DFT results

Within PBEsol, Cd2MgS2Te (P3m1) is found to have a volume of 27.0 Å³ per atom.

B<sub>2</sub>NAs (P-4m2) (ε_[001] = -1.6%, uniaxial) was studied in GFN1-xTB (tight binding), where its volume equals 9.5 Å³ per atom.

SiP (silicon phosphide) (P-3m1) (+1% (0001) biaxial strain) was studied in LDA, where its volume equals 19.4 Å³ per atom. When unstrained SiP (Cmc21) is measured, the volume is 20.64 Å³/atom (293 K, diffraction).

Within LDA, CaAg2La (Fm-3m) is found to have a volume of 24.3 Å³ per atom.